Hg2CdMg2Te5 (space group I-4m2, tetragonal), biaxially strained by -3% in the (110) plane by LDA → lattice constant a 4.587 Å, lattice constant c 30.83 Å, density 6.159 g/cm³, mean distance to the nearest neighbour 2.757 Å, shortest distance from Hg to its first shell of neighbours 2.781 Å, longest distance from Hg to its first shell of neighbours 2.784 Å
MnNaF5 (space group C2/c, monoclinic) by r2SCAN → largest spin moment on one atom 2.760 μB
Cd5S4Se (space group Cm, monoclinic) by r2SCAN → calculated band gap 1.36 eV
MnCuO2 (space group P-1, triclinic), at 2.5 GPa by PBEsol → hole mass (harmonic mean over directions) 1.516 m_e, largest spin moment on one atom 3.445 μB; vs experiment: MnCuO2 (triclinic, magnetically ordered, P-1) at ambient pressure: ordered moment 3.05 μB (powder, for Mn, earlier neutron diffraction)
CuSnO2 (space group P4mm, tetragonal) by PBE+D3(BJ) → elastic constant C13 27.24 GPa, elastic constant C33 14.32 GPa, elastic constant C44 3.91 GPa, Poisson's ratio (Hill average) 0.318
kochkarite (Bi4PbTe7), +2.4% uniaxial deformation along [11-20], cell otherwise fixed by PBE+D3(BJ) (remark: doubtful: the gap is so narrow that the bands may be inverted) → hole mass (harmonic mean over directions) 0.089 m_e
CuAu-ordered Ga2SbAs (space group P-4m2), +1.6% biaxial strain in the (100) plane by PET-OMat-S (machine-learned potential) → lowest optical phonon at the zone centre (negative if imaginary) 65.94 cm⁻¹
ZnFeO2 (space group P-6m2, hexagonal), with the lattice vectors of MnZnO2 by PBEsol → net magnetic moment 1.01 μB/atom
Ta2Ru3Al3 (space group Pmmm), on the lattice of Ta2Ru3Co3 by PBE → density of states within about 0.2 eV of the Fermi level 0.702 states/eV per atom
Cs2PtCl4 (space group P4/mmm) by PBE → lowest optical phonon at the zone centre (negative if imaginary) 48.10 cm⁻¹
LiAl (space group Fd-3m), on the lattice of LiGa by PBEsol → density of states within about 0.2 eV of the Fermi level 0.171 states/eV per atom, mean Fermi velocity 5.242 10⁵ m/s
Ni3Pt2Fe5 (space group P4/mmm, tetragonal), biaxially strained by +0.5% in the (001) plane by PBEsol → volume 12.0 Å³/atom